Computed values

At the r2SCAN+rVV10 level, monoclinic ScSb₃Te₆ [P2₁/m] shows a cell volume per atom of 33.5 Å³/atom.
According to DFT-r2SCAN, SrRhAl [P4/nmm] has a cell volume per atom of 27.5 Å³/atom.
At the DFT-r2SCAN level, CeBN [Cmcm] (no spin) shows a cell volume per atom of 12.7 Å³/atom.
According to DFT-r2SCAN, Cs2GeSi [Ibca] has a cell volume per atom of 38.4 Å³/atom.
According to DFT-r2SCAN, triclinic Ag₂Zn₃SiAs₄ [P1̄] has a cell volume per atom of 20.6 Å³/atom.
At the r2SCAN+rVV10 level, 2H-MoSe₂ [P6₃/mmc] shows a cell volume per atom of 20.6 Å³/atom.
According to r2SCAN+rVV10, trigonal Hg₄PoTe₃ [P3₁21] has a cell volume per atom of 31.4 Å³/atom.
According to DFT-r2SCAN, rhombohedral Re [R3̄c] has a cell volume per atom of 15.1 Å³/atom. Measurements on Re (P63/mmc) find a volume of 14.71 Å³/atom (diffraction).